{"formula": "magnesium metasilicate", "sg": "#155", "xc": "HSE06", "computed minimum vertical band gap [eV]": 7.464, "hole effective mass mh* harmonically averaged over directions [m₀]": 2.541, "experiment": "MgSiO3 (enstatite, Pbca): band gap 8.8 eV (300 K, normal-incidence specular reflectance)"}
{"formula": "Sc3GaAlN5", "sg": "#160", "case": "uniaxial ε_[0001] = +3%, ε⊥ = 0", "xc": "HSEsol", "computed minimum vertical band gap [eV]": 3.409}
{"formula": "Hf2ZrAl3", "sg": "Cmmm", "xc": "OFR2", "density of states N(E) averaged over approximately EF ± 0.2 eV [states/eV per atom]": 0.712}
{"formula": "LiBeZrAu", "sg": "#216", "xc": "PBEsol", "remark": "doubtful", "static dielectric constant κ": 24.5}
{"formula": "TaNbRu4Pt2", "sg": "#139", "xc": "HSE06", "lowest zone-centre optic mode frequency (negative when imaginary) [cm-1]": 77.87}
{"formula": "SnSi2", "sg": "P3m1", "xc": "r²SCAN0", "computed electronic band gap [eV]": 1.53}
{"formula": "ordered SrS0.25Se0.75", "sg": "#123", "xc": "r2SCAN", "formation energy from the elements [eV per atom]": -2.39}
{"formula": "Sr2SeS", "sg": "P4/mmm", "xc": "HSEsol", "computed electronic band gap [eV]": 3.14}
{"formula": "Zn4As2IBr", "sg": "#82", "case": "biaxial ε∥ = -0.8%, (100) plane", "xc": "PBEsol", "lowest zone-centre optic mode frequency (negative when imaginary) [cm-1]": 37.55}
{"formula": "La2CuZnN", "sg": "#123", "xc": "r2SCAN", "formation energy from the elements [eV per atom]": -0.59}
{"formula": "MgAs2O6", "sg": "P-31m", "case": "-0.8% uniaxial strain along [11-20]", "xc": "HSE06", "lattice constant c [Å]": 4.566, "crystallographic density Dx [g cm⁻³]": 5.037, "average nearest-neighbor distance [Å]": 1.851, "minimum first-shell distance around O [Å]": 1.813, "largest O–ligand distance in the first coordination shell [Å]": 1.822, "mean strain normal to the load axis [%]": 0.218}
{"formula": "ordered Mg0.4Cd0.6S", "sg": "#160", "case": "2 GPa", "xc": "PBEsol", "volume per atom [A^3/atom]": 23.1}
{"formula": "MnGaGe", "sg": "P4/nmm", "case": "-3.6% biaxial strain in the (100) plane", "xc": "MS-PBEl", "computed electronic band gap [eV]": 0.00}
{"formula": "MoCuAl", "sg": "#129", "xc": "PBEsol", "volume per atom [A^3/atom]": 13.8}
{"formula": "ZnAlAsS", "sg": "#160", "case": "biaxial ε∥ = -2.4%, (0001) plane", "xc": "r2SCAN", "perpendicular strain ε⊥ along the (0001) normal [%]": 1.276}
{"formula": "AlGa3AsSb3", "sg": "Pmm2", "xc": "r2SCAN", "formation energy from the elements [eV per atom]": -0.29}
{"formula": "platinum", "sg": "#166", "xc": "r2SCAN", "volume per atom [A^3/atom]": 15.4, "experiment": "Pt (Fm-3m): volume 15.09 Å³/atom (diffraction)"}
{"formula": "TiNbVW", "sg": "#216", "case": "6 GPa", "xc": "MACE-MPA-0 (machine-learned potential)", "lowest zone-centre optic mode frequency (negative when imaginary) [cm-1]": 167.5}
{"formula": "Au2AgZn", "sg": "#65", "xc": "PET-OMAD-S (machine-learned potential)", "bulk modulus B0 [GPa]": 132}
{"formula": "Ruddlesden–Popper LiLaTiO4", "xc": "N12", "volume per atom [A^3/atom]": 12.0, "experiment": "volume 12.28 Å³/atom (diffraction)"}
{"formula": "RbAgHfF6", "sg": "#149", "case": "lattice parameters set to KAgHfF6 values", "xc": "r2SCAN", "lowest zone-centre optic mode frequency (negative when imaginary) [cm-1]": -43.47, "one-third of the trace of the high-frequency dielectric tensor": 2.108, "isotropically averaged refractive index n(λ → ∞)": 1.452, "optical birefringence (extraordinary minus ordinary)": -0.060}
{"formula": "ZrVBr6", "sg": "#162", "xc": "r²SCAN+D3(BJ)", "volume per atom [A^3/atom]": 30.2}
{"formula": "ordered In0.75Ga0.25", "sg": "#221", "case": "lattice parameters set to In3Sn values", "xc": "HSE06", "remark": "doubtful", "density of states N(E) averaged over approximately EF ± 0.2 eV [states/eV per atom]": 0.527, "Fermi-surface average of vF [10⁵ m/s]": 11.72}
{"formula": "CrMn2Ni", "sg": "Fm-3m", "case": "+2.4% biaxial strain in the (001) plane", "xc": "PET-OMat-S (machine-learned potential)", "energy relative to the unstrained structure [meV per atom]": 5.734, "average in-plane normal stress (+ tensile, − compressive) [GPa]": 3.654}
{"formula": "ordered PbSi0.5Ge1.5", "sg": "#8", "case": "6 GPa", "xc": "AM05", "density of states N(E) averaged over approximately EF ± 0.2 eV [states/eV per atom]": 0.081}
{"formula": "SrPb2Te3", "sg": "#164", "xc": "PBEsol", "elastic stiffness coefficient c13 [GPa]": 32.93, "elastic stiffness coefficient c33 [GPa]": 60.59, "elastic stiffness coefficient c44 [GPa]": 38.32, "Poisson's ratio νH in the Hill approximation": 0.262, "isotropic aggregate VP [km s⁻¹]": 3.201, "aggregate shear-wave velocity VS [km s⁻¹]": 1.818}
{"formula": "Ag2SnF6", "sg": "#162", "case": "lattice parameters set to Na2SnF6 values", "xc": "PBEsol", "remark": "doubtful", "one-third of the trace of the high-frequency dielectric tensor": 3.319, "isotropically averaged refractive index n(λ → ∞)": 1.822}
{"formula": "Ti2PtAuIn2", "sg": "P-6m2", "xc": "rSCAN", "computed electronic band gap [eV]": 0.00}
{"formula": "Ti2CoAl3", "sg": "P4/mmm", "xc": "HSE06", "density of states N(E) averaged over approximately EF ± 0.4 eV [states/eV per atom]": 0.466}
{"formula": "Rb2HCl", "sg": "#123", "xc": "PET-OMAD-S (machine-learned potential)", "bulk modulus B0 [GPa]": 14}
{"formula": "ZrVRu2", "sg": "#225", "xc": "TM", "volume per atom [A^3/atom]": 15.3}
{"formula": "Cu3Te2", "sg": "#99", "case": "lattice parameters set to Ag3Te2 values", "xc": "PBEsol", "remark": "doubtful: a control may not isolate what it is meant to, or may not be quite as described", "bulk resistivity × MFP, c direction [10⁻¹⁶ Ω m²]": 93.05}